DFT results

r2SCAN-L predicts that trigonal Sn₃Ti₂S₂Se₈ (P3m1, trigonal) has a calculated band-gap energy of 0.20 eV.
N12 predicts that tetragonal Ni₈W (I4/mmm, tetragonal) (ε = +2.4% along [100], all other strain components zero) has a density of states within about 0.2 eV of the Fermi energy of 1.159 states/eV per atom, a strain energy per atom of 6.313 meV atom⁻¹ and a uniaxial tensile stress (negative in compression) of 8.000 GPa.
DFT (LDA) predicts that tetragonal Pt₂ZrLi (P4/mmm, tetragonal) has an atomic volume of 15.4 A^3/atom.
DFT-r2SCAN predicts that Cu (Fm-3m) has a density of states within about 0.2 eV of the Fermi energy of 0.283 states/eV per atom, a Fermi-surface average of vF of 11.51 10⁵ m/s, a Voigt–Reuss–Hill shear modulus of 56.96 GPa, an E_Hill of 152.8 GPa, an elastic stiffness coefficient c11 of 198.1 GPa and an elastic stiffness coefficient c12 of 141.9 GPa. Experimentally, Cu (Fm-3m) has a shear modulus of 48 GPa (bulk), a Young's modulus of 125 GPa (fcc), a C11 of 168 GPa (fcc, single crystal, 298 K) and a C12 of 122 GPa (cubic, 298 K).
DFT-r2SCAN gives trigonal AlBN₂ (P3m1, trigonal) an a-axis length of 2.857 Å, a cell parameter along the c axis of 4.648 Å, a density of 3.325 g/cc and a mean NN distance of 1.642 Å.
DFT-r2SCAN gives trigonal SnIn₂Au₂ (P-3m1, trigonal) (remark: doubtful: the k-mesh, or the interpolation on it, may be too coarse) a density of states within about 0.2 eV of the Fermi energy of 0.371 states/eV per atom.
N12 gives rhombohedral SrBaPBr (R3m, rhombohedral) a K0 of 30 GPa.
r2SCAN+D4 gives monoclinic C₂H₄N₂S₂ (P2₁/c, monoclinic) (at a pressure of 1 GPa) an atomic volume of 11.4 A^3/atom.
SevenNet-l3i5 (machine-learned potential) predicts that orthorhombic RuGe₃O₈ (Immm, orthorhombic) (remark: without LO-TO splitting) has a top zone-centre optical mode of 765 cm^-1.
r2SCAN+rVV10+SOC predicts that C6H6INO (P21) (at 0.5 GPa) (remark: doubtful) has a me* of 4.16 m₀.
DFT-r2SCAN gives hexagonal MnSr₃N₃ (P6₃/m, hexagonal) (biaxially strained by -0.5% in the (0001) plane) a strain perpendicular to the (0001) plane of 0.328 %.
DFT-PBEsol predicts that cubic Al₂U (Fd-3m, cubic) (+2.4% uniaxial deformation along [001]) has a net magnetic moment μ of 0.80 μ_B/atom.
PET-OMAD-S+D3(BJ) (machine-learned potential) gives C4H8N10O8 (P-1) (-3% biaxial strain in the (001) plane) an atomic volume of 9.7 A^3/atom. Experimentally, unstrained C4H8N10O8 (P-1) has a volume of 9.79 Å³/atom (296 K, diffraction).
DFT-HSE06 gives rhombohedral MgB₂GeO₆ (R-3, rhombohedral) ([1-100], [0001] shear strain component = +1.5%) a calculated band-gap energy of 6.65 eV.
HSE06+D3 predicts that trigonal PoBiBr (P3m1, trigonal) has an a-axis length of 4.345 Å, a cell parameter along the c axis of 6.583 Å, a density of 7.680 g/cc, a mean NN distance of 3.098 Å, a d_min(Bi–first shell) of 3.082 Å and a distance from Bi to its farthest first-shell neighbor of 3.130 Å.
MACE-MPA-0 (machine-learned potential) predicts that orthorhombic MnZn₂PN₄ (Amm2, orthorhombic) has an atomic volume of 11.1 A^3/atom.
DFT-PBEsol predicts that Li2GaMnSe4 (P2/m) (no spin) has an a-axis length of 6.386 Å, a b of 3.620 Å, a cell parameter along the c axis of 6.512 Å, a density of 5.283 g/cc and a mean NN distance of 2.519 Å.
DFT (LDA) predicts that CdMnS2 (Cm) (+0.5% biaxial strain in the (100) plane) has a largest atomic spin magnetic moment of 4.268 μ_B.
DFT-PBEsol gives cubic ZnAgCr₄S₈ (F-43m, cubic) a frequency of the lowest Γ-point optical mode (negative values denote imaginary frequencies) of 88.46 cm^-1.
DFT-PBEsol gives trigonal Ti₂TaCa₃O₉ (P-3m1, trigonal) an E_f of -3.13 eV atom⁻¹.
DFT-r2SCAN gives monoclinic Al₅Ru₂Ti (Cm, monoclinic) an atomic volume of 14.9 A^3/atom.
DFT-HSE06 gives CdCu2O3 (Pmmn) (on the lattice of SrCu2O3) a calculated band-gap energy of 0.00 eV.
Stillinger-Weber (force field) predicts that Cd4SSe2Te (P-4m2) (-1% uniaxial strain along [001]) has a strain energy per atom of 0.545 meV atom⁻¹ and a uniaxial tensile stress (negative in compression) of -0.609 GPa.
DFT-PBEsol gives trigonal CoPt₅Mn₂ (P3m1, trigonal) a density of states within about 0.2 eV of the Fermi energy of 1.239 states/eV per atom, a spin polarisation in the vicinity of the Fermi level of 21.28 % and a largest atomic spin magnetic moment of 3.529 μ_B.
G0W0+BSE predicts that tetragonal BaLi₂SiO₄ (I-42m, tetragonal) (+2% biaxial strain parallel to (100), zero out-of-plane strain) has a median ħω of optical transitions of 10.52 eV.
DFT (LDA) gives o-Ni₄B₃ (at a pressure of 9 GPa) a density of states within about 0.4 eV of the Fermi energy of 0.335 states/eV per atom.
DFT-r2SCAN gives orthorhombic Ni₂WSi₃ (Pmc2₁, orthorhombic) (biaxially strained by -1.5% in the (100) plane) an atomic volume of 12.6 A^3/atom.
DFT-r2SCAN predicts that monoclinic Mg₂Pb₃GeSn₂Se₈ (C2/m, monoclinic) has an atomic volume of 26.0 A^3/atom.
r2SCAN+D3(BJ) gives Sn3ZrS4Se4 (P2/m) an average nearest-neighbor distance at the 6-coordinate Zr site of 2.660 Å.
DFT-r2SCAN predicts that orthorhombic GaIn₄P₃As₂ (Imm2, orthorhombic) (biaxially strained by +1% in the (001) plane) has an atomic volume of 25.8 A^3/atom.
DFT-HSE06 predicts that rhombohedral PrTlS₂ (R-3m, rhombohedral) (same cell size and shape as KPrS₂) has a net magnetic moment μ of 0.50 μ_B/atom.
DFT-HSE06 gives tetragonal NbRb₂O₃F (I4mm, tetragonal) a calculated band-gap energy of 3.01 eV.